{"formula": "fluorapatite (Ca₅(PO₄)₃F)", "lab value": "a = 9.367, c = 6.884 Å (fluorapatite, X-ray diffraction)", "xc": "revTPSS", "unit cell dimension a [Å]": 9.390, "unit cell dimension c [Å]": 6.896}
{"formula": "Co2FeSi", "sg": "Fm-3m", "lab value": "a = 5.64 Å (L2_1 Heusler, powder X-ray diffraction)", "xc": "RPBE", "unit cell dimension a [Å]": 5.673}
{"formula": "YbAl2", "sg": "Fd-3m", "lab value": "a = 7.884 Å (powder XRD)", "xc": "PBE+D3", "unit cell dimension a [Å]": 7.762}
{"formula": "Cl4 W1", "sg": "C2/m", "lab value": "a = 11.782, b = 6.475, c = 8.062 Å (single crystal, single-crystal X-ray diffraction, on the paper's own axes)", "xc": "PBE0", "unit cell dimension a [Å]": 13.393, "b lattice parameter [Å]": 6.445, "unit cell dimension c [Å]": 8.708, "interaxial angle β [°]": 130.20}
{"formula": "scheelite-type BaWO₄", "lab value": "a = 5.64, c = 12.7 Å (tetragonal)", "xc": "BEEF-vdW", "unit cell dimension a [Å]": 5.717, "unit cell dimension c [Å]": 13.019}
{"formula": "Au3 Tm1", "sg": "Pmmn", "lab value": "a = 5.068, b = 6.03, c = 4.93 Å (diffraction, on the paper's own axes)", "xc": "r²SCAN+D3", "unit cell dimension a [Å]": 4.936, "b lattice parameter [Å]": 6.014, "unit cell dimension c [Å]": 5.064}
{"formula": "A15 V₃Si", "sg": "Pm3̄n", "lab value": "a = 4.722 Å (A15)", "xc": "vdW-DF3-opt2", "unit cell dimension a [Å]": 4.671}
{"formula": "CsSCN", "sg": "Pnma", "lab value": "a = 7.978, b = 6.332, c = 8.332 Å (diffraction, on the paper's own axes)", "xc": "vdW-DF2", "unit cell dimension a [Å]": 8.206, "b lattice parameter [Å]": 6.381, "unit cell dimension c [Å]": 8.450}
{"formula": "Ba1 O8 Se1 V2", "sg": "Pnma", "lab value": "a = 13.929, b = 5.379, c = 8.985 Å (296 K, diffraction, on the paper's own axes)", "xc": "LDA", "unit cell dimension a [Å]": 13.581, "b lattice parameter [Å]": 5.303, "unit cell dimension c [Å]": 8.723}
{"formula": "chalcopyrite CdSiAs₂", "lab value": "a = 5.885, c = 10.881 Å (experimental value quoted from earlier work)", "xc": "LDA", "unit cell dimension a [Å]": 5.809, "unit cell dimension c [Å]": 10.905}
{"formula": "marcasite-type FeSe₂", "lab value": "a = 4.8, b = 5.782, c = 3.583 Å (diffraction, on the paper's own axes)", "xc": "LDA", "unit cell dimension a [Å]": 4.685, "b lattice parameter [Å]": 5.644, "unit cell dimension c [Å]": 3.517}
{"formula": "Ba1 S5 Sn2", "sg": "Pccn", "lab value": "a = 6.674, b = 10.607, c = 11.394 Å (293 K, diffraction, on the paper's own axes)", "xc": "PBE+D3", "unit cell dimension a [Å]": 6.680, "b lattice parameter [Å]": 10.674, "unit cell dimension c [Å]": 11.221}
{"formula": "Ga1 Pd2", "sg": "Pnma", "lab value": "a = 5.493, b = 4.064, c = 7.814 Å (diffraction, on the paper's own axes)", "xc": "optB86b-vdW", "unit cell dimension a [Å]": 5.523, "b lattice parameter [Å]": 4.072, "unit cell dimension c [Å]": 7.832}
{"formula": "corundum-type Ti₂O₃", "lab value": "a = 5.148, c = 13.636 Å (298 K)", "xc": "PBE", "unit cell dimension a [Å]": 5.103, "unit cell dimension c [Å]": 13.992}
{"formula": "Ba3MgTa2O9", "sg": "P-3m1", "lab value": "a = 5.782, c = 7.067 Å (trigonal)", "xc": "MS2", "unit cell dimension a [Å]": 5.764, "unit cell dimension c [Å]": 7.082}
{"formula": "half-Heusler YNiSb", "lab value": "a = 6.312 Å (diffraction)", "xc": "PBE", "unit cell dimension a [Å]": 6.363}
{"formula": "Ag1 Nb1 O3", "sg": "Pbcm", "lab value": "a = 5.547, b = 5.604, c = 15.642 Å (polycrystal, 295 K, on the paper's own axes)", "xc": "PBE", "unit cell dimension a [Å]": 5.646, "b lattice parameter [Å]": 5.713, "unit cell dimension c [Å]": 15.653}
{"formula": "perovskite SrGeO₃", "xc": "r²SCANh", "unit cell dimension a [Å]": 3.790}
{"formula": "C15 ScIr2", "sg": "Fd-3m", "lab value": "a = 7.346 Å (C15 Cu2Mg type)", "xc": "r2SCAN", "unit cell dimension a [Å]": 7.359}
{"formula": "K3 Na1 Se8 Sn3", "sg": "P4/nbm", "xc": "vdW-DF2", "unit cell dimension a [Å]": 8.432, "unit cell dimension c [Å]": 14.187}
{"formula": "vacancy-ordered double perovskite Cs2SnBr6", "sg": "Fm-3m", "lab value": "a = 10.79 Å (J1_1 (K2PtCl6 type), diffraction)", "xc": "B3LYP", "unit cell dimension a [Å]": 11.454}
{"formula": "C40 VSi2", "sg": "P6422", "lab value": "a = 4.571 Å (hexagonal)", "xc": "r²SCANh", "unit cell dimension a [Å]": 4.512, "unit cell dimension c [Å]": 6.319}
{"formula": "beta-Ag₂MoO₄", "lab value": "a = 9.26 Å (spinel)", "xc": "RPBE", "unit cell dimension a [Å]": 9.638}
{"formula": "AlB2-type HoB₂", "lab value": "a = 3.281, c = 3.811 Å (hexagonal)", "xc": "SCAN", "unit cell dimension a [Å]": 3.263, "unit cell dimension c [Å]": 3.818}
{"formula": "Al2 Li3", "sg": "R3̄m", "lab value": "a = 4.508, c = 14.259 Å", "xc": "SCAN", "unit cell dimension a [Å]": 4.448, "unit cell dimension c [Å]": 14.096}
{"formula": "CdSb-type ZnSb", "lab value": "a = 6.205, b = 7.746, c = 8.103 Å (orthorhombic ZnSb, 300 K, powder XRD, on the paper's own axes)", "xc": "LDA", "unit cell dimension a [Å]": 6.092, "b lattice parameter [Å]": 7.574, "unit cell dimension c [Å]": 7.970}
{"formula": "barite-type PbSO₄", "lab value": "a = 8.48 Å (synchrotron powder XRD, on the paper's own axes)", "xc": "MS2", "unit cell dimension a [Å]": 8.442, "b lattice parameter [Å]": 5.389, "unit cell dimension c [Å]": 6.973}
{"formula": "Heusler Mn2VGa", "sg": "Fm-3m", "lab value": "a = 5.905 Å (polycrystal, X-ray diffraction)", "xc": "PBE0", "unit cell dimension a [Å]": 6.217}
{"formula": "K3SmGa3B12S12I", "sg": "P6322", "lab value": "a = 12.921, c = 9.318 Å (293 K, diffraction)", "xc": "HSE06+D3", "unit cell dimension a [Å]": 12.668, "unit cell dimension c [Å]": 9.225}
{"formula": "B1 PbTe", "lab value": "a = 6.462 Å (rocksalt, 300 K)", "xc": "r²SCANh", "unit cell dimension a [Å]": 6.523}
{"formula": "half-Heusler TiPtSn", "lab value": "a = 6.16 Å (diffraction)", "xc": "r2SCAN", "unit cell dimension a [Å]": 6.190}
{"formula": "triclinic CuWO₄", "sg": "P1̄", "lab value": "a = 4.71, b = 5.845, c = 4.888 Å (on the paper's own axes)", "xc": "rVV10", "unit cell dimension a [Å]": 4.745, "b lattice parameter [Å]": 4.953, "unit cell dimension c [Å]": 5.974, "angle between the b and c axes [°]": 87.71, "interaxial angle β [°]": 82.37, "interaxial angle gamma [°]": 87.07}